cubic RbZnF₃ by PBE+D3(BJ) => V/N 14 Å^3/atom [experimental value: RbZnF3 (P63/mmc): volume = 14.50 Å³/atom (diffraction)]
In₄Al₂As₅Sb [Cm, monoclinic], biaxially strained by -1% in the (100) plane by r²SCAN => V/N 27 Å^3/atom
Ge₂Sn₂Se₃S [I4/mmm, tetragonal], under 1 GPa pressure by DFT-LDA => V/N 23 Å^3/atom
InGaAl2N4 [P3m1] by revPBE => V/N 13 Å^3/atom
In₂NP [Pmc2₁, orthorhombic], uniaxial strain ε = -2% along [100] by GGA-PBEsol => V/N 20 Å^3/atom
NiAgCu₂ [I4̄m2, tetragonal], uniaxial strain ε = -2.4% along [110] by GGA-PBEsol => V/N 12 Å^3/atom
BaSnF₆ [R3̄, rhombohedral] by revPBE (remark: doubtful: it relaxed to a cell whose proportions differ from the given one's by over 8%) => V/N 20 Å^3/atom
GeSi₅ [P3m1, trigonal], under 1 GPa pressure by GGA-PBE => V/N 21 Å^3/atom
Ga₂AlN₂As [P3m1, trigonal], uniaxial strain ε = +3.6% along [112̄0] by GGA-PBE => V/N 15 Å^3/atom
BaSrZrNbO₆ [F4̄3m, cubic], biaxially strained by -0.8% in the (110) plane by PET-OMat-S (machine-learned potential) => V/N 14 Å^3/atom
BiSbS₃ [R3m, rhombohedral] by PBE+D3(BJ) => V/N 24 Å^3/atom
NiCo₃ [Pm3̄m, cubic] by r²SCAN => V/N 11 Å^3/atom
MgCdHgSe₃ [P3m1, trigonal], biaxially strained by -0.8% in the (112̄0) plane by GGA-PBEsol => V/N 27 Å^3/atom
Sc3Fe2Si3 [Cmcm] by GGA-PBE => V/N 16 Å^3/atom
ordered Sn₂.₅Ge₀.₅C₂ [Imm2, orthorhombic] by r²SCAN => V/N 18 Å^3/atom
Cs₂PbSnCl₆ [P4/m, tetragonal], uniaxial strain ε = -3% along [110] by GGA-PBE => V/N 36 Å^3/atom
Y₂ScAlO₆ [P6̄m2, hexagonal], biaxially strained by +0.5% in the (0001) plane by r²SCAN => V/N 13 Å^3/atom
SbFeO₃ [R3m, rhombohedral], uniaxial strain ε = +1.5% along [11̄00] by DFT-LDA => V/N 11 Å^3/atom
ScAlBN₃ [P3̄m1, trigonal] by PET-OMat-S (machine-learned potential) => V/N 10 Å^3/atom
Sr₂CaHf₂O₇ [I4mm, tetragonal], under 1.5 GPa pressure by GGA-PBE => V/N 14 Å^3/atom
ZrRuC [P6̄2m, hexagonal] by PET-MAD-S 1.6 (machine-learned potential) => V/N 13 Å^3/atom
Ga3Sb2As [Imm2] by PET-MAD-S 1.6 (machine-learned potential) => V/N 27 Å^3/atom
WBiI [P6̄m2, hexagonal] by rev-vdW-DF2 => V/N 25 Å^3/atom
FeNi2 [I4/mmm] by SevenNet-0 (machine-learned potential) => V/N 11 Å^3/atom
TaW2Mo2C5 [P3m1], at 6 GPa by GGA-PBE => V/N 10 Å^3/atom
ZnO [F-43m], +3% biaxial strain in the (111) plane by GGA-PBEsol => V/N 12 Å^3/atom [experimental value: unstrained ZnO (P63mc): volume = 11.90 Å³/atom (298 K, diffraction)]
cubic BaSi₂ [P4₁32, cubic] by PET-OMat-S (machine-learned potential) => V/N 26 Å^3/atom [experimental value: BaSi2 (P-3m1): volume = 25.20 Å³/atom (diffraction)]
ordered MgTe₀.₇₅Se₀.₂₅ [P4̄3m, cubic] by GGA-PBEsol => V/N 31 Å^3/atom
CaZrIr₆Si₄ [P6/mmm, hexagonal] by GGA-PBE => V/N 16 Å^3/atom
ZrPbS [P4/nmm, tetragonal] by SevenNet-l3i5 (machine-learned potential) => V/N 21 Å^3/atom
ZrVCu₆ [Pmm2, orthorhombic] by MACE-MPA-0 (machine-learned potential) => V/N 14 Å^3/atom
HfNb₄N₅ [Immm, orthorhombic], under 15 GPa pressure by GGA-PBEsol => V/N 10 Å^3/atom